When B7Bi3As2Sb2 (space group R3m) is calculated with GGA-PBEsol, the volume is 17.6 Å³ per atom.
When Ag7Mg (space group Fmmm) is calculated with r2SCAN+SOC, the volume is 17.3 Å³ per atom.
We ran r²SCAN on WMoSi3C5 (space group R3m) and found that its volume is 11.4 Å³ per atom.
We ran PET-OMat-S (machine-learned potential) on Pu3Pb (space group P4mm) and found that its volume is 25.9 Å³ per atom. As measured, Pu3Pb (Pm-3m) has a volume of 26.57 Å³/atom (diffraction).
We ran r2SCAN+SOC on In7Sn5 (space group Pmm2) and found that its volume is 26.9 Å³ per atom.
We ran LDA on CdZn4S2Se3 (space group Imm2) and found that its volume is 21.6 Å³ per atom.
When NiAgPd2In2 (space group P3m1) is calculated with HSE, the volume is 16.3 Å³ per atom.
When Au6Ni5 (space group Immm) is calculated with r²SCAN, the volume is 14.8 Å³ per atom.